* Cl6 Nb1 Rb1 (R-3): r²SCAN shear modulus (Hill average) 7.46 GPa, Young's modulus (Hill average) 18.85 GPa, elastic constant C11 21.82 GPa, elastic constant C12 7.83 GPa, elastic constant C13 7.66 GPa, elastic constant C33 30.80 GPa
* Ba2 Nb2 O7 (C2/m): MACE-MPA-0 (machine-learned potential) shear modulus (Hill average) 18.96 GPa, Young's modulus (Hill average) 50.30 GPa, Poisson's ratio (Hill average) 0.326, longitudinal speed of sound in a polycrystal 4.247 km/s, transverse speed of sound in a polycrystal 2.156 km/s, elastic Debye temperature 260.0 K
* GaB3P4 (Amm2): r²SCAN shear modulus (Hill average) 89.86 GPa, Young's modulus (Hill average) 218.2 GPa, energy of mixing from GaP and BP in the P42/mnm structure 197.0 meV/atom, Poisson's ratio (Hill average) 0.214, Vickers hardness (empirical estimate) 13.57 GPa, longitudinal speed of sound in a polycrystal 8.715 km/s
* SrAu2SnS4 (I222): PET-MAD-S 1.6 (machine-learned potential) shear modulus (Hill average) 5.88 GPa, Young's modulus (Hill average) 16.47 GPa, highest zone-centre vibration of the computed cell 334.6 cm⁻¹, Poisson's ratio (Hill average) 0.401, longitudinal speed of sound in a polycrystal 2.450 km/s, transverse speed of sound in a polycrystal 0.997 km/s
* ordered Rb0.5Na0.5PbSb0.25As0.75 (Cm): GGA-PBEsol shear modulus (Hill average) 11.97 GPa, Young's modulus (Hill average) 30.56 GPa, highest zone-centre vibration of the computed cell 175.8 cm⁻¹, energy of mixing from RbNaPb2As2 and RbNaPb2Sb2 in the P3m1 structure 2.861 meV/atom, Poisson's ratio (Hill average) 0.276, longitudinal speed of sound in a polycrystal 2.550 km/s
* LuSeH (P-6m2): PET-OMAD-S (machine-learned potential) shear modulus (Hill average) 49.17 GPa, Young's modulus (Hill average) 125.1 GPa, elastic constant C11 147.0 GPa, elastic constant C12 58.34 GPa, elastic constant C13 61.65 GPa, elastic constant C33 167.4 GPa
* Ga2 Se1 Si1 (I-42d): PET-OMat-S (machine-learned potential) shear modulus (Hill average) 34.60 GPa, Young's modulus (Hill average) 85.85 GPa, elastic constant C11 87.01 GPa, elastic constant C12 40.68 GPa, elastic constant C13 38.01 GPa, elastic constant C33 89.16 GPa
* Hf3Ti4N7 (R3m): MACE-MPA-0 (machine-learned potential) shear modulus (Hill average) 147.2 GPa, Young's modulus (Hill average) 371.9 GPa, elastic constant C11 454.8 GPa, elastic constant C12 159.3 GPa, elastic constant C13 174.7 GPa, elastic constant C33 433.2 GPa
* Pb3 S1 Se1 Te1 (C2/m): SevenNet-0 (machine-learned potential) shear modulus (Hill average) 18.94 GPa, Young's modulus (Hill average) 49.17 GPa, Poisson's ratio (Hill average) 0.298, longitudinal speed of sound in a polycrystal 2.917 km/s, transverse speed of sound in a polycrystal 1.565 km/s, elastic Debye temperature 166.0 K
* In2 Te5 (C2/m): PET-MAD-S 1.6+D3(BJ) (machine-learned potential) shear modulus (Hill average) 11.22 GPa, Young's modulus (Hill average) 28.42 GPa, Poisson's ratio (Hill average) 0.266
* Nb10 Ti1 (C2/m): MACE-MPA-0 (machine-learned potential) shear modulus (Hill average) 28.32 GPa, Young's modulus (Hill average) 80.16 GPa, Poisson's ratio (Hill average) 0.415, longitudinal speed of sound in a polycrystal 4.902 km/s, transverse speed of sound in a polycrystal 1.867 km/s, elastic Debye temperature 239.9 K
* NaAu3TiTe4 (P-43m): GGA-PBEsol shear modulus (Hill average) 5.13 GPa, Young's modulus (Hill average) 14.79 GPa, elastic constant C11 56.31 GPa, elastic constant C12 35.16 GPa
* V12AlSn3 (Fm-3): SevenNet-l3i5 (machine-learned potential) shear modulus (Hill average) 36.70 GPa, Young's modulus (Hill average) 102.1 GPa, highest zone-centre vibration of the computed cell 325.7 cm⁻¹, energy of mixing from V3Sn and V3Al in the Pm-3n structure -14.16 meV/atom, Poisson's ratio (Hill average) 0.391, longitudinal speed of sound in a polycrystal 5.453 km/s
* Ba2PN3 (Cmcm): PET-OMat-S (machine-learned potential) shear modulus (Hill average) 40.29 GPa, Young's modulus (Hill average) 103.8 GPa, Poisson's ratio (Hill average) 0.288, longitudinal speed of sound in a polycrystal 4.999 km/s, transverse speed of sound in a polycrystal 2.726 km/s, elastic Debye temperature 347.0 K
* ordered Cd0.25Zn0.75S0.5Te0.5 (P3m1): Stillinger-Weber (force field) shear modulus (Hill average) 34.24 GPa, Young's modulus (Hill average) 89.69 GPa, elastic constant C11 140.7 GPa, elastic constant C12 64.28 GPa, elastic constant C13 47.07 GPa, elastic constant C33 115.4 GPa
* Pt4 Sr1 Y4 (C2/m): PET-OMAD-S (machine-learned potential) shear modulus (Hill average) 25.11 GPa, Young's modulus (Hill average) 66.51 GPa, highest zone-centre vibration of the computed cell 182.6 cm⁻¹, Poisson's ratio (Hill average) 0.324, longitudinal speed of sound in a polycrystal 3.258 km/s, transverse speed of sound in a polycrystal 1.661 km/s
* ordered In0.8Ga0.2As0.2Sb0.8 (I-4m2): GGA-PBEsol shear modulus (Hill average) 22.66 GPa, Young's modulus (Hill average) 58.45 GPa, elastic constant C11 80.74 GPa, elastic constant C12 22.53 GPa, elastic constant C13 36.12 GPa, elastic constant C33 66.10 GPa
* Ti2MoAl8Ni (P3m1): EAM (force field) shear modulus (Hill average) 27.50 GPa, Young's modulus (Hill average) 73.24 GPa, elastic constant C11 108.9 GPa, elastic constant C12 50.59 GPa, elastic constant C13 55.04 GPa, elastic constant C33 114.7 GPa
* CrTiSiN (R3m): PET-OMat-S (machine-learned potential) shear modulus (Hill average) 23.42 GPa, Young's modulus (Hill average) 67.00 GPa, elastic constant C11 215.4 GPa, elastic constant C12 98.02 GPa, elastic constant C13 142.1 GPa, elastic constant C33 301.4 GPa
* Pt6 Rh2 Ru1 (C2/m): PET-OMAD-S (machine-learned potential) shear modulus (Hill average) 114.6 GPa, Young's modulus (Hill average) 301.2 GPa, Poisson's ratio (Hill average) 0.314, longitudinal speed of sound in a polycrystal 4.735 km/s, transverse speed of sound in a polycrystal 2.464 km/s, elastic Debye temperature 337.1 K
* wurtzite GaN: r²SCAN shear modulus (Hill average) 114.4 GPa, Young's modulus (Hill average) 287.2 GPa, elastic constant C11 362.8 GPa, elastic constant C12 131.1 GPa, elastic constant C13 90.57 GPa, elastic constant C33 409.0 GPa; vs experimental value: shear modulus = 120 GPa (isotropic average), Young's modulus = 294 GPa, C11 = 373 GPa (wurtzite, single crystal, GaN substrate), C12 = 145 GPa (wurtzite, single crystal, bulk), C13 = 106 GPa (wurtzite), C33 = 393.8 GPa (wurtzite, 0 K, through-thickness acoustic resonance)
* Cu2 Pt1 Ru1 Zn1 (C2): PET-OMAD-S (machine-learned potential) shear modulus (Hill average) 56.80 GPa, Young's modulus (Hill average) 155.1 GPa, highest zone-centre vibration of the computed cell 240.1 cm⁻¹, energy of mixing from Cu3PtZn and Ru3PtZn in the C2/c structure 132.4 meV/atom, Poisson's ratio (Hill average) 0.365, longitudinal speed of sound in a polycrystal 4.618 km/s
* Ag1 Au1 Ga1 Ti1 (P4/nmm): MACE-MPA-0 (machine-learned potential) shear modulus (Hill average) 21.21 GPa, Young's modulus (Hill average) 59.14 GPa, highest zone-centre vibration of the computed cell 201.8 cm⁻¹, energy of mixing from TiAu2Ga and TiAg2Ga in the P4/mmm structure -16.49 meV/atom, Poisson's ratio (Hill average) 0.394, longitudinal speed of sound in a polycrystal 3.427 km/s
* RbAgCl3 (C2/c): r²SCAN shear modulus (Hill average) 6.91 GPa, Young's modulus (Hill average) 17.96 GPa, Poisson's ratio (Hill average) 0.299, longitudinal speed of sound in a polycrystal 2.686 km/s, transverse speed of sound in a polycrystal 1.438 km/s, elastic Debye temperature 154.2 K